Computed values

trigonal silver fulminate (AgNCO) (space group R-3) (at 8 GPa) was studied in r²SCAN (remark: without LO-TO splitting), where its highest zone-center phonon equals 2226 cm-1.
Within r²SCAN, C15 TiCr2 (+3% biaxial strain in the (001) plane) is found to have a lowest optical phonon at the zone centre (negative if imaginary) of 217.7 cm⁻¹.
Within rVV10, In2Bi2Se5 (space group P-3m1) is found to have a volume of 28 Å³/atom.
Within PBEsol, Sc2ZrAlN (space group P4/mmm) is found to have a resistivity times mean free path, ρλ (in the basal plane) of 16.71 10⁻¹⁶ Ω m², a resistivity times mean free path, ρλ (along c) of 13.50 10⁻¹⁶ Ω m², a Poisson's ratio (Hill average) of 0.215, a longitudinal speed of sound in a polycrystal of 7.577 km/s, a transverse speed of sound in a polycrystal of 4.568 km/s and an elastic Debye temperature of 587.2 K.
Within r²SCAN, Nb5Fe (space group P4/mmm) is found to have a lattice constant a of 3.240 Å, a lattice constant c of 9.694 Å, a density of 8.493 g/cm³, a mean distance to the nearest neighbour of 2.782 Å and a mean distance from Fe to its 8 nearest neighbours of 2.735 Å.
Within LDA, MgScIrCu (space group F-43m) is found to have a formation energy of -0.5 eV/atom.
Within r²SCAN, Pt5In (space group P-62m) (+0.8% biaxial strain in the (0001) plane) is found to have a lattice constant a of 4.916 Å, a lattice constant c of 4.607 Å, a density of 18.77 g/cm³, a mean distance to the nearest neighbour of 2.804 Å, a shortest distance from Pt to its first shell of neighbours of 2.788 Å and a longest distance from Pt to its first shell of neighbours of 2.943 Å.
MnRh2Al3 (space group P4/mmm) was studied in PET-OMat-S (machine-learned potential), where its volume equals 13 Å³/atom.
Within LDA, NbNiCo4 (space group F-43m) is found to have a magnetic moment of 0.5 μB/atom.
Within PET-OMat-S (machine-learned potential), MgHfZrAg (space group P4mm) is found to have an elastic constant C44 of 50.87 GPa, a Poisson's ratio (Hill average) of 0.280, a longitudinal speed of sound in a polycrystal of 3.954 km/s, a transverse speed of sound in a polycrystal of 2.185 km/s and an elastic Debye temperature of 261.8 K.
ZnAlBO4 (space group I-4) (at 12 GPa) was studied in PBEsol (remark: without LO-TO splitting), where its highest zone-center phonon equals 996 cm-1.
ordered Ba1.5Ca0.5Mg (space group P4/mmm) was studied in HISS+SOC, where its density of states within about 0.2 eV of the Fermi level equals 0.957 states/eV per atom.
Within HSE06, Ge (space group P43212) (+1.5% biaxial strain in the (001) plane) is found to have a volume of 21 Å³/atom. When unstrained Ge (P43212) is measured, the volume is 20.45 Å³/atom (diffraction).
sodium tribromide (NaBr3) (space group P-1) was studied in PBEsol (remark: doubtful: it relaxed to a cell whose proportions differ from the given one's by over 8%; without LO-TO splitting), where its highest zone-center phonon equals 192 cm-1.
GdYIr3Ga (space group R3m) was studied in r²SCAN, where its density of states within about 0.4 eV of the Fermi level equals 0.573 states/eV per atom, its spin polarisation near the Fermi level equals 4.00 %, its largest spin moment on one atom equals 7.104 μB and its energy of mixing from Y2Ir3Ga and Gd2Ir3Ga in the R-3m structure equals 2.391 meV/atom.
ordered Si0.5Ge0.125Sn0.375 (space group Pmm2) was studied in HSE06, where its transverse speed of sound in a polycrystal equals 3.217 km/s and its elastic Debye temperature equals 360.7 K.
BaLa2Se3 (space group P-3m1) was studied in OFR2, where its density of states within about 0.2 eV of the Fermi level equals 0.456 states/eV per atom.
Within PBEsol, tin monosulfide (SnS) (space group Pnma) (+2.4% uniaxial strain along [001]) is found to have a longest distance from S to its first shell of neighbours of 2.659 Å and a mean transverse strain of -0.706 %.
Zn6MgS6Se (space group R3m) was studied in HSE06, where its computed smallest direct gap equals 2.775 eV and its hole mass (harmonic mean over directions) equals 0.450 m_e.
LaTaNbRu3 (space group I4/mmm) was studied in PET-OMat-S (machine-learned potential) (remark: doubtful: the cell and its end members may not have kept one structure), where its energy of mixing from LaNb2Ru3 and LaTa2Ru3 in the P4/mmm structure equals 1.247 meV/atom.
Within PBEsol, molybdenum (Mo) (space group Im-3m) (+3% uniaxial strain along [001], other dimensions held) is found to have a density of states within about 0.2 eV of the Fermi level of 0.644 states/eV per atom, a mean Fermi velocity of 7.675 10⁵ m/s, a Drude plasma energy (mean over directions) of 8.486 eV, a Drude plasma energy (in the basal plane) of 8.513 eV, a Drude plasma energy (along c) of 8.430 eV and a resistivity times mean free path, ρλ (mean over directions) of 6.133 10⁻¹⁶ Ω m². Measurements on Mo (Im-3m) find a product of resistivity and mean free path of 6.2 10⁻¹⁶ Ω m² (film, 295 K, by Fuchs' model, Fuchs-Sondheimer fit of resistivity against thickness). Measurements on unstrained Mo (Im-3m) find a plasma energy of 7.46 eV (by Drude fit to optical constants) and a plasma energy of 7.46 eV (Drude fit by eye to infrared optical constants).
Within r2SCAN+rVV10, YNi2Zn3 (space group P6/mmm) is found to have a formation energy of -0.4 eV/atom.
Ba3Y (space group Fm-3m) was studied in r²SCAN, where its density equals 3.955 g/cm³, its mean distance to the nearest neighbour equals 4.087 Å, its lattice constant a equals 9.440 Å and its mean distance from the Y site to its 8 nearest neighbours equals 4.087 Å.
Within SevenNet-0 (machine-learned potential), Ca2InGaN2 (space group P4mm) (at 3 GPa) (remark: without LO-TO splitting) is found to have a highest zone-center phonon of 592 cm-1.